DFT results

When AlPO4 (space group P6422) (+2% biaxial strain in the (0001) plane, other dimensions held) is calculated with SevenNet-0 (machine-learned potential), the elastic strain energy is 8.648 meV/atom and the avg. in-plane stress (+ = tension) is 4.679 GPa.

We ran DFT (LDA) on cubic PtLi₂H₆ (space group Fm3̄m, No. 225) and found that its heat of formation is -0.52 eV atom⁻¹.

When C28H26Si2 (P-1) is measured, the volume is 11.02 Å³/atom (296 K, diffraction). We ran HSE06+D3 on C28H26Si2 (space group P-1) and found that its mean atomic volume is 10.6 Å^3/atom.

When NbCo5 (space group Cmmm) (spins ferromagnetic) is calculated with DFT-PBEsol, the magnetic moment per atom is 0.76 Bohr magnetons per atom.

When Mg2AlBiO6 (space group R3) is calculated with AM05, the mean atomic volume is 10.8 Å^3/atom.

We ran DFT-PBEsol on tetragonal PtCaBa (space group P4/nmm, No. 129) and found that its wavenumber of the lowest-lying optical phonon at the Brillouin zone centre (negative if imaginary) is 41.91 cm-1.

We ran DFT-PBEsol on TiTaCr4 (space group F-43m) and found that its electronic DOS in a window of about ±0.2 eV centered on the Fermi energy is 0.636 states/eV per atom.

When InZr₂C MAX phase (space group P6₃/mmc, No. 194) is calculated with DFT-PBEsol, the mean atomic volume is 17.9 Å^3/atom.

When monoclinic Ge₆S₃Se₂Te (space group Cm, No. 8) (+2.4% biaxial strain in (001), no Poisson relaxation) is calculated with DFT-HSE06, the calculated Eg is 0.56 eV.

We ran r2SCAN+D3(BJ) on monoclinic Ga₄In₂Te₅Se (space group Cm, No. 8) and found that its effective mass of electrons is 0.20 m₀.

In experiments on GaSe (ε), the band gap is 2.0 eV (298 K, direct). We ran DFT-HSE06 on cubic GaSe (space group F4̄3m, No. 216) and found that its calculated Eg is 0.00 eV.

We ran DFT-HSE06 on cubic AlPtMnTi (space group F4̄3m, No. 216) and found that its calculated lowest direct bandgap is 1.732 eV.

When CdHg3S4 (space group Pmm2) is calculated with DFT-r2SCAN, the configurational energy (I4̄2m ordering taken as zero) is -0.376 meV/atom.

We ran MACE-MPA-0 (machine-learned potential) on Zr2CdN (space group Cmcm) (on the lattice of Zr2ZnN) and found that its bulk modulus is 218 GPa.

We ran DFT-HSE06 on LaIr2In9 (space group P6/mmm) and found that its electronic DOS in a window of about ±0.4 eV centered on the Fermi energy is 0.299 states/eV per atom.

When triclinic C₁₈H₁₂N₂Se₂ (space group P1̄, No. 2) (at p = 4 GPa) is calculated with rVV10, the mean atomic volume is 9.1 Å^3/atom.